Computed values

crystal & space group & method & energy gap from the r2SCAN meta-GGA with spin-orbit interaction [eV] & measured \\
\hline
Ag$_{2}$IrNbS$_{4}$ & R3m, No. 160 & r²SCAN with spin-orbit coupling & 0.34 & - \\
CuPt-ordered InGaAs2 & R3m & r²SCAN with spin-orbit coupling & 0.00 & Ga0.5In0.5As (alloy, F-43m): band gap 0.72 eV (polycrystal, 300 K, direct, n = 5e16 to 2.5e18 cm-3, photoconductivity) \\
CuZnTeI & P3m1 & r²SCAN with spin-orbit coupling & 1.42 & - \\
cubic Na3SbSe4 & I-43m & r²SCAN with spin-orbit coupling & 1.39 & - \\
Ga$_{2}$SnSiS$_{6}$ & P1, No. 1 & r²SCAN with spin-orbit coupling & 2.71 & - \\
BiSiTe$_{3}$ & R$\bar{3}$, No. 148 & r²SCAN with spin-orbit coupling & 0.13 & band gap 0.25 eV (infrared absorption edge) \\
Li2HgSnTe4 & I-4 & r²SCAN with spin-orbit coupling & 1.15 & - \\
YAgS2 & P-3m1 & r²SCAN with spin-orbit coupling & 1.71 & - \\
NaCd$_{2}$SbTe & P$\bar{3}$m1, No. 164 & r²SCAN with spin-orbit coupling & 0.24 & - \\
Cu$_{2}$Ga$_{2}$Se$_{3}$S & C2, No. 5 & r²SCAN with spin-orbit coupling & 0.71 & CuGaS0.5Se1.5 (alloy, I-42d): optical gap 1.67 eV (absorption) \\
KBa$_{4}$Nb$_{3}$S$_{12}$ & P$\bar{1}$, No. 2 & r²SCAN with spin-orbit coupling & 2.67 & - \\
CsKSnClF$_{3}$ & Pnma, No. 62 & r²SCAN with spin-orbit coupling & 3.03 & - \\
BiInSe3 & R3m & r²SCAN with spin-orbit coupling & 0.53 & BiInSe3 (alloy, R-3m): band gap 0.85 eV (film, optical) \\
PbNb2O6 & C2/c & r²SCAN with spin-orbit coupling & 3.19 & - \\
MgHg$_{2}$Se$_{3}$ & P3m1, No. 156 & r²SCAN with spin-orbit coupling & 0.05 & - \\